According to r2SCANh, tetragonal ordered InP0.5As0.25Sb0.25 in I-4 has a calculated min. direct gap of 0.803 eV.
At the PET-MAD-S 1.6+D3(BJ) (machine-learned potential) level, CuAu-ordered CuAlSe2 in P-4m2 (+0.8% uniaxial strain along [110]) shows a cell volume per atom of 21 Å³/atom. In the lab, unstrained CuAlSe2 (I-42d) shows a volume of 21.54 Å³/atom (diffraction).
At the DFT-PBEsol level, hexagonal Al2RuTi in P-6m2 shows a single-crystal elastic constant C13 of 96.10 GPa, a single-crystal elastic constant C33 of 289.2 GPa, a single-crystal elastic constant C44 of 109.7 GPa, a Voigt-Reuss-Hill Poisson ratio ν_VRH of 0.256, a longitudinal wave speed cL in a polycrystal of 6.824 km s⁻¹ and a speed of sound (shear waves, polycrystal) of 3.910 km s⁻¹.
At the DFT (LDA) level, Nb5Fe in P4/mmm (+0.8% biaxial strain in the (001) plane) shows a magnetization M of 0.1 μB per atom.